Calculated properties

crystal; space group; case; method; remark; result; experimental value
Li4MgGeO4; C2/m; at p = 7.5 GPa; PET-OMat-S (machine-learned potential); -; volume 9 Å³/atom; -
Sc2MgO4; R3m; at 10 GPa; DFT-HSE06; -; calculated smallest direct gap 5.038 eV; -
rhombohedral Sb2Se3; -; -; DFT (LDA); -; elastic constant C44 47.17 GPa; -
In4Ga4Se6TeS; Amm2; -; DFT-PBE; -; "lattice constant a 6.430 Å; lattice constant b 11.61 Å; lattice constant c 11.63 Å; density 5.250 g/cm³; mean distance to the nearest neighbour 2.629 Å; shortest distance from S to its first shell of neighbours 2.333 Å"; -
VWC2; P-6m2; -; DFT-PBE; -; "density of states at the Fermi level 0.531 states/eV per atom; mean Fermi velocity 4.725 10⁵ m/s"; -
PdPt4Ni3; P4mm; -; DFT-PBEsol; -; volume 13 Å³/atom; -
C49 TiSi2; Cmcm; -3% [010] uniaxial strain; DFT-PBE; -; "longest distance from Ti to its first shell of neighbours 2.787 Å; mean transverse strain 0.508 %"; -
Sc4GeAlC2; P-6m2; -3% uniaxial strain along [0001]; DFT (LDA); -; density of states within about 0.2 eV of the Fermi level 0.486 states/eV per atom; -
L12 Pd3Fe; Pm-3m; (001) plane strained biaxially by -1.2%; DFT-PBEsol; -; volume 14 Å³/atom; -
Ga5AlAs6; Cm; -; GFN1-xTB (tight binding); -; lowest optical phonon at the zone centre (negative if imaginary) 45.29 cm⁻¹; -
tetragonal WO3; P4/nmm; -; TPSS; doubtful: it includes the strain energy of another functional's geometry; energy relative to the P21/c structure 2.41 meV/atom; -
Al5P4As; I-4; -2% biaxial strain in the (001) plane; DFT-PBEsol; -; strain normal to the (001) plane 2.013 %; -
HfNbB4; P6/mmm; -; DFT-PBEsol; -; "density of states within about 0.2 eV of the Fermi level 0.225 states/eV per atom; shear modulus (Hill average) 239.5 GPa; Young's modulus (Hill average) 559.7 GPa; elastic constant C11 615.0 GPa; elastic constant C12 103.4 GPa; elastic constant C13 155.7 GPa"; Nb0.5Hf0.5B2 (alloy, P6/mmm): Young's modulus 586 GPa (97.4% dense, micro-indentation at 3 N)
MnFeB8; P2/m; -; DFT (LDA); -; net moment 0.0 μB/atom; -
Zr4VC5; R-3m; -; DFT-PBE; -; density of states within about 0.2 eV of the Fermi level 0.302 states/eV per atom; -
NbCrGe; P-62m; -; MACE-MPA-0 (machine-learned potential); -; energy of formation -0.3 eV/atom; -